At the HSEsol level, a neutral scandium vacancy (site 2 of 2) in YScN2 (Pmmm) (24 atoms per supercell) (remark: doubtful: the moment doesn't fit the electron count, so bands are partly filled on this k-mesh) shows a calculated maximum gap around the Fermi energy of 0.365 eV, a calculated ε(lowest unoccupied) − ε(highest occupied) of 0.000 eV, a net spin magnetization integrated over the cell of 2.727 μ_B and a largest on-site spin moment of 0.372 μ_B.
According to r2SCAN0+SOC, InGa3As3Sb (P3m1) has a calculated maximum gap around the Fermi energy of 0.787 eV and a calculated ε(lowest unoccupied) − ε(highest occupied) of 0.787 eV.
According to B3LYP, wurtzstannite Cu2ZnSnS4 (remark: doubtful) has a calculated maximum gap around the Fermi energy of 1.512 eV.
At the DFT-HSE06 level, Ga3Al4As7 (Imm2) shows a calculated maximum gap around the Fermi energy of 2.069 eV and a calculated ε(lowest unoccupied) − ε(highest occupied) of 2.069 eV.
Measurements on undoped LaVO4 (monoclinic monazite, P21/c) find a band gap of 3.5 eV (powder). According to DFT-PBEsol, erbium incorporated on the vanadium sublattice in monoclinic LaVO4 (1 out of 4) has a calculated maximum gap around the Fermi energy of 1.581 eV and a calculated ε(lowest unoccupied) − ε(highest occupied) of 0.474 eV.
According to DFT-PBEsol, a neutral phosphorus-on-gallium antisite (site 2 of 3) in Ga3Al4P6As (Cm) (28 atoms per supercell) has a calculated maximum gap around the Fermi energy of 0.725 eV and a calculated ε(lowest unoccupied) − ε(highest occupied) of 0.000 eV.
At the SCAN+rVV10 level, a neutral chromium-on-zinc antisite in Zn2CrAl3O8 (R-3m) (28 atoms per supercell) shows a calculated maximum gap around the Fermi energy of 0.918 eV and a calculated ε(lowest unoccupied) − ε(highest occupied) of 0.000 eV.
In the lab, undoped HfO2 (phase not stated) shows a band gap of 5.78 eV. At the DFT-HSE06 level, rhenium incorporated on the hafnium sublattice in t-HfO2 (1 out of 16) shows a calculated maximum gap around the Fermi energy of 1.917 eV, a calculated ε(lowest unoccupied) − ε(highest occupied) of 1.917 eV, a net spin magnetization integrated over the cell of 1 μ_B and a largest on-site spin moment of 0.607 μ_B.
At the DFT-HSE06 level, GaAl5P3As3 (Pm) shows a calculated maximum gap around the Fermi energy of 2.052 eV and a calculated ε(lowest unoccupied) − ε(highest occupied) of 2.052 eV.
According to B1WC, a neutral bromine vacancy (2-fold site) in CaTl2Br4 (P-1) (35 atoms per supercell) has a calculated maximum gap around the Fermi energy of 2.754 eV, a calculated ε(lowest unoccupied) − ε(highest occupied) of 1.109 eV, a net spin magnetization integrated over the cell of 1 μ_B and a largest on-site spin moment of 0.096 μ_B.
According to DFT-HSE06, neutral interstitial molybdenum in MoZnInF6 (P312) (27 atoms per supercell) (remark: doubtful: the run may have ended in a false, metastable or unconverged electronic or spin state) has a calculated maximum gap around the Fermi energy of 2.217 eV, a calculated ε(lowest unoccupied) − ε(highest occupied) of 2.217 eV, a net spin magnetization integrated over the cell of 11 μ_B and a largest on-site spin moment of 2.613 μ_B.
At the LAK level, Mg2Mo3O8 (P63mc) (remark: doubtful: a label or description may not fit the structure that was computed) shows a calculated maximum gap around the Fermi energy of 1.168 eV and a calculated ε(lowest unoccupied) − ε(highest occupied) of 1.168 eV.
According to CAM-B3LYP, In4Al3P5Sb2 (Cm) has a calculated maximum gap around the Fermi energy of 3.622 eV and a calculated ε(lowest unoccupied) − ε(highest occupied) of 3.622 eV.
At the DFT-HSE06 level, a neutral Cu-on-Mg antisite (4-fold site) in Mg2Co3CuO8 (R3m) (28-atom cell) shows a calculated maximum gap around the Fermi energy of 1.169 eV, a calculated ε(lowest unoccupied) − ε(highest occupied) of 0.525 eV, a net spin magnetization integrated over the cell of 5 μ_B and a largest on-site spin moment of 0.809 μ_B.
According to DFT-HSE06, N substituting for P (site 1 of 2) in SrV2P4O14 (P-1) (1 in 8) (remark: doubtful) has a calculated maximum gap around the Fermi energy of 1.829 eV.
At the SG4 level, phosphorus incorporated on the tellurium sublattice (site 1 of 5) in Cd6STe5 (P3m1) (1 out of 15) (remark: doubtful) shows a calculated maximum gap around the Fermi energy of 0.240 eV.
At the B3LYP level, selenium incorporated on the bromine sublattice (next to 1 Fe) in Cs3FeBr5 (I4/mcm) (1 out of 20) shows a calculated maximum gap around the Fermi energy of 2.822 eV, a calculated ε(lowest unoccupied) − ε(highest occupied) of 2.822 eV, a net spin magnetization integrated over the cell of 17 μ_B and a largest on-site spin moment of 3.735 μ_B.
According to DFT-PBEsol, a neutral boron vacancy in Ca3BPO3 (P63/mmc) (48 atoms per supercell) has a calculated maximum gap around the Fermi energy of 2.170 eV and a calculated ε(lowest unoccupied) − ε(highest occupied) of 0.000 eV.
According to DFT-HSE06, barium incorporated on the potassium sublattice (site 2 of 3) in K5F4Cl (R-3m) (1 out of 15) (remark: doubtful: the run may have ended in a false, metastable or unconverged electronic or spin state) has a calculated maximum gap around the Fermi energy of 5.942 eV.
Experiment gives Ga0.8In0.2As (alloy, F-43m) a band gap of 1.13 eV (film, 300 K, direct, epitaxial single crystal on (100) GaAs, n = 1e17 to 1e18 cm-3, electroreflectance). At the DFT-HSE06 level, InGa4As5 (Cm) shows a calculated maximum gap around the Fermi energy of 0.979 eV and a calculated ε(lowest unoccupied) − ε(highest occupied) of 0.979 eV.
At the DFT-HSE06 level, B4P2AsSb (P-4m2) shows a calculated maximum gap around the Fermi energy of 1.338 eV and a calculated ε(lowest unoccupied) − ε(highest occupied) of 1.338 eV.
At the HSEsol level, tellurium incorporated on the tungsten sublattice in scheelite SrWO4 (I41/a) (1 out of 10) shows a calculated maximum gap around the Fermi energy of 5.375 eV and a calculated ε(lowest unoccupied) − ε(highest occupied) of 5.375 eV.
At the DFT-HSE06 level, tin incorporated on the lead sublattice in BaCaPb (Pnma) (1 out of 8) shows a calculated maximum gap around the Fermi energy of 0.738 eV and a calculated ε(lowest unoccupied) − ε(highest occupied) of 0.738 eV.
According to DD-RSH-CAM, SnPt4S10 (C2/m) has a calculated maximum gap around the Fermi energy of 1.506 eV and a calculated ε(lowest unoccupied) − ε(highest occupied) of 1.506 eV.